DFT results

| crystal | space group | case | method | result | lab value |
|---|---|---|---|---|---|
| BiCrBr6 | C2 | - | HSE06 | theoretical bandgap energy 2.53 eV | - |
| rhombohedral TiSn2S3Se3 | R3 | -1% [11-20] uniaxial strain | rev-vdW-DF2 | theoretical bandgap energy 0.00 eV | - |
| C20H28Br2O4 | P21/c | at 2 GPa | HSE06+D3 | theoretical minimum direct energy gap 4.888 eV | - |
| tetragonal Ag8Ge | I4/mmm | - | PET-MAD-S 1.6 (machine-learned potential) | isotropic shear modulus μ (Hill approximation) 22.75 GPa; Young's modulus (Voigt–Reuss–Hill average) 62.79 GPa; c11 123.5 GPa; c12 57.02 GPa; c13 79.56 GPa; c33 106.7 GPa | - |
| rhombohedral ordered SnHgS1.5Te0.5 | R3m | - | HSE06 | theoretical minimum direct energy gap 0.905 eV | - |
| CdO | Fm-3m | - | PBEsol | electronic DOS in a window of about ±0.2 eV centered on the Fermi energy 0.242 states/eV per atom; mean Fermi speed 2.339 10⁵ m/s; isotropic shear modulus μ (Hill approximation) 49.08 GPa; Young's modulus (Voigt–Reuss–Hill average) 132.4 GPa; E − EWZ -55.13 meV atom⁻¹; Poisson's ratio from the Hill-averaged bulk and shear moduli 0.349 | - |
| trigonal VTaSiC3 | P3m1 | uniaxial [1-100] strain of +1%, laterally clamped | optB88-vdW | electronic DOS in a window of about ±0.2 eV centered on the Fermi energy 0.476 states/eV per atom | - |
| tetragonal UBiTe | P4/nmm | (001) plane strained biaxially by +2% | PBEsol | magnetic moment 0.89 Bohr magnetons per atom | unstrained UBiTe (P4/nmm): saturation moment per atom = 0.7333 μB (single crystal, along c, 2 K, VSM magnetisation against field) |
| monoclinic TaTi2Se6 | C2/m | - | HSE06+D3(BJ) | electronic DOS in a window of about ±0.2 eV centered on the Fermi energy 0.279 states/eV per atom | - |
| C10H20MgO12 | P-1 | - | r2SCAN+D3(BJ) | cell volume per atom 8.3 Å3/atom | volume = 8.84 Å³/atom (296 K, diffraction) |
| rhombohedral Ca4CdPb2 | R-3m | - | PBEsol | isotropic shear modulus μ (Hill approximation) 23.07 GPa; Young's modulus (Voigt–Reuss–Hill average) 56.18 GPa; c11 65.78 GPa; c12 18.87 GPa; c13 15.75 GPa; c33 66.03 GPa | - |
| M'-LuTaO4 | P2/c | -1% biaxial strain in the (100) plane | HSEsol | theoretical bandgap energy 5.54 eV | - |